Computed values

Cr3GaP (Pm-3m) by PBEsol => density of states N(E) averaged over approximately E_F ± 0.2 eV 0.875 states/eV per atom, degree of spin polarisation around E_F -21.67 %, polycrystalline shear modulus in the Voigt-Reuss-Hill approximation 43.71 GPa, Hill-averaged Young's modulus 116.3 GPa, C11 315.1 GPa, C12 14.42 GPa
Mn6AuZnN2 (P4/mmm) by PBEsol => density of states N(E) averaged over approximately E_F ± 0.2 eV 0.747 states/eV per atom, degree of spin polarisation around E_F -10.52 %, maximum atom-resolved spin moment 2.791 μB
BiRuO₃ (R3c) by PBE => density of states N(E) averaged over approximately E_F ± 0.2 eV 0.695 states/eV per atom
V₂SnSiH₂ (Pmm2), at the lattice parameters of V₂SnGeH₂ by r2SCAN => density of states N(E) averaged over approximately E_F ± 0.2 eV 0.458 states/eV per atom
Co₆PtPd (P4/mmm) by LDA => density of states N(E) averaged over approximately E_F ± 0.2 eV 1.224 states/eV per atom, degree of spin polarisation around E_F -64.48 %, maximum atom-resolved spin moment 1.727 μB
Li₆CSe (P6̄m2) by PBE => density of states N(E) averaged over approximately E_F ± 0.2 eV 0.105 states/eV per atom, polycrystalline shear modulus in the Voigt-Reuss-Hill approximation 19.11 GPa, Hill-averaged Young's modulus 48.53 GPa, C11 65.19 GPa, C12 38.19 GPa, C13 5.48 GPa
MoTe₂, free-standing 2D crystal, under an in-plane biaxial strain of +1.5% by PBEsol => density of states N(E) averaged over approximately E_F ± 0.2 eV 0.240 states/eV per atom, total energy per atom referenced to zero strain 5.770 meV atom⁻¹, average in-plane stress (tensile positive) 1.785 N/m
PtPdNi₂Ge₄ (Pm), strained +1.5% in shear between [100] and [010] by LDA => density of states N(E) averaged over approximately E_F ± 0.2 eV 0.352 states/eV per atom, total energy per atom referenced to zero strain 1.014 meV atom⁻¹, σ_shear 1.529 GPa
K₂Sn₂CS (P3m1), strained +6.75% in shear between [11̄00] and [0001] by r2SCAN => density of states N(E) averaged over approximately E_F ± 0.2 eV 0.667 states/eV per atom
AuCuAl (P3m1), at 9 GPa by AM05 => density of states N(E) averaged over approximately E_F ± 0.2 eV 0.287 states/eV per atom, average electron speed at the Fermi level 9.006 10⁵ m/s
Ag₂CoIn₃Sn₂ (Pm) by TPSS => density of states N(E) averaged over approximately E_F ± 0.2 eV 0.546 states/eV per atom
Ca₂RuNbO₆ (I4/m) by PBE => density of states N(E) averaged over approximately E_F ± 0.2 eV 0.365 states/eV per atom, degree of spin polarisation around E_F -93.10 %, maximum atom-resolved spin moment 0.594 μB
Au₃Cu₃Sn₂ (Pmm2) by PBE+D3 => density of states N(E) averaged over approximately E_F ± 0.2 eV 0.262 states/eV per atom
Ir₂GeSi₂ (I4/mmm), +2.25% (001) biaxial strain by r2SCAN => density of states N(E) averaged over approximately E_F ± 0.2 eV 0.433 states/eV per atom, total energy per atom referenced to zero strain 16.05 meV atom⁻¹, mean in-plane normal stress in the tension-positive convention 6.624 GPa
La₂TiCoO₆ (Fm3̄m), at 4 GPa by PBEsol+U => density of states N(E) averaged over approximately E_F ± 0.2 eV 0.454 states/eV per atom, degree of spin polarisation around E_F -100 %, maximum atom-resolved spin moment 2.698 μB [lab value: La2TiCoO6 (P21/c) at ambient pressure: ordered moment 2.88 μB (for Co, 1.5 K, neutron powder diffraction)]
ZrCrN₂ (P4/mmm) by PBEsol => density of states N(E) averaged over approximately E_F ± 0.2 eV 0.352 states/eV per atom, average electron speed at the Fermi level 5.803 10⁵ m/s, degree of spin polarisation around E_F 16.22 %, polycrystalline shear modulus in the Voigt-Reuss-Hill approximation 155.2 GPa, Hill-averaged Young's modulus 384.5 GPa, C11 470.7 GPa
Hf2Ag (I4/mmm), at 1.5 GPa by PBE => density of states N(E) averaged over approximately E_F ± 0.2 eV 0.408 states/eV per atom, average electron speed at the Fermi level 4.742 10⁵ m/s
MgZrAs₂ (R3̄m) by rSCAN => density of states N(E) averaged over approximately E_F ± 0.2 eV 0.171 states/eV per atom, average electron speed at the Fermi level 5.973 10⁵ m/s
3R-NbS₂ (R3m), strained +1.5% in shear between [0001] and [112̄0] by vdW-DF-cx => density of states N(E) averaged over approximately E_F ± 0.2 eV 0.861 states/eV per atom, average electron speed at the Fermi level 2.513 10⁵ m/s
ZrVC₂ (R3̄m), at the lattice parameters of ZrTaC₂ by PBEsol => density of states N(E) averaged over approximately E_F ± 0.2 eV 0.508 states/eV per atom, average electron speed at the Fermi level 3.611 10⁵ m/s, direction-averaged Drude plasma frequency 4.161 eV, ab-plane unscreened plasma frequency 3.944 eV, c-axis unscreened plasma energy 4.565 eV, directionally averaged resistivity–mean free path product 11.89 10⁻¹⁶ Ω m²
GeTiN₂ (R3̄m) by PBE (remark: doubtful) => density of states N(E) averaged over approximately E_F ± 0.2 eV 0.137 states/eV per atom
Sr₂Pd₂In (C2/c) by rev-vdW-DF2 => density of states N(E) averaged over approximately E_F ± 0.2 eV 0.422 states/eV per atom
YReSi (P4/nmm) by RPBE => density of states N(E) averaged over approximately E_F ± 0.2 eV 0.810 states/eV per atom
Mg3Au (P63/mmc) by PBE (remark: doubtful) => density of states N(E) averaged over approximately E_F ± 0.2 eV 0.311 states/eV per atom
maldonite (Au₂Bi), at 1.5 GPa by TPSS => density of states N(E) averaged over approximately E_F ± 0.2 eV 0.223 states/eV per atom
TiSnSe₄, free-standing 2D crystal by r2SCAN => density of states N(E) averaged over approximately E_F ± 0.2 eV 0.191 states/eV per atom
Pt2Ge (P63/mmc), on the lattice of Ni2Ge by PBE => density of states N(E) averaged over approximately E_F ± 0.2 eV 0.438 states/eV per atom
PtCu5 (C2/m), -0.5% uniaxial strain along [001] by TPSS => density of states N(E) averaged over approximately E_F ± 0.2 eV 0.318 states/eV per atom
GdCuInO₄ (I4mm), at 6 GPa by PBEsol (remark: doubtful) => density of states N(E) averaged over approximately E_F ± 0.2 eV 0.108 states/eV per atom, degree of spin polarisation around E_F 7.79 %
W₂AlN₃ (Immm), at 8 GPa by PBE => density of states N(E) averaged over approximately E_F ± 0.2 eV 0.252 states/eV per atom
TaMoCo6 (P-6m2) by PBEsol => density of states N(E) averaged over approximately E_F ± 0.2 eV 0.959 states/eV per atom
TaNbMo₃ (R3m) by PBE+SOC => density of states N(E) averaged over approximately E_F ± 0.2 eV 0.543 states/eV per atom